Crystal  Symmetry  Case  experiment  Theory  Remark  Result
Bi4S2SeTe3  Imm2  -  -  MACE-MPA-0 (machine-learned potential)  -  volume 30.9 Å³ per atom
Y2Cu4As5  I4/mmm  -0.8% uniaxial strain along [110]  -  r2SCAN  -  volume 17.7 Å³ per atom
NiCu3Al  I4mm  at 2.5 GPa  -  HSE06  -  computed band gap 0.00 eV
K2CuAuF6  I4/mmm  -  -  LDA  -  energy of formation -2.00 eV per atom
Rb2TeSeS4  P1  +1.2% uniaxial strain along [001]  -  HSE06  -  mean electron mass 0.88 electron masses
UCoAs2  P4/nmm  -  volume = 17.95 Å³/atom (diffraction)  PBEsol  -  volume 16.9 Å³ per atom
Au2Cu3NiSn2  Amm2  -  -  r2SCAN+rVV10  -  density of states within about 0.2 eV of the Fermi level 0.386 states/eV per atom
C38H22  P21/c  at 1 GPa  -  PBEsol+D3  -  hole mass (harmonic mean over directions) 2.755 m_e
NbFe4Rh  F-43m  spins up-up-down-down  -  PBEsol+SOC  -  net moment 0.00 μB per atom
ZrRhAl5  P4/mmm  -0.8% biaxial strain in the (100) plane  -  vdW-DF3-opt2  -  density of states within about 0.2 eV of the Fermi level 0.328 states/eV per atom; energy relative to the unstrained cell 1.895 meV/atom; mean in-plane stress, positive in tension -2.203 GPa
TiFe4Ir  F-43m  -1.2% uniaxial strain along [001]  -  rVV10  -  density of states within about 0.2 eV of the Fermi level 1.218 states/eV per atom; spin polarisation near the Fermi level -21.73 %; largest spin moment on one atom 1.827 μB; magnetocrystalline anisotropy (positive for an easy axis) 0.007 meV/atom; magnetocrystalline anisotropy per volume (positive for an easy axis) 0.083 MJ/m³; orbital moment of the most magnetic element 0.091 μB
KNaSr2Cl6  R3  -0.8% biaxial strain in the (10-10) plane  -  r2SCAN  -  volume 30.8 Å³ per atom
Ba4Sn2Sb5  P2/m  -  -  PET-OMat-S (machine-learned potential)  -  bulk modulus 32 GPa
LuInSe2  R3m  on the lattice of ScInSe2  -  r2SCAN  -  mean distance to the nearest neighbour 2.875 Å; mean distance from the Lu site to its 6 nearest neighbours 2.774 Å
LaLuGeN2O2  P3m1  -  -  r2SCAN  -  density 6.392 g/cm³; mean distance to the nearest neighbour 2.012 Å; lattice constant a 3.828 Å; lattice constant c 9.143 Å; mean distance from the Lu site to its 7 nearest neighbours 2.391 Å
Rb2O8IBr  I-4m2  -  -  PBEsol  without LO-TO splitting  top optical phonon 860 cm⁻¹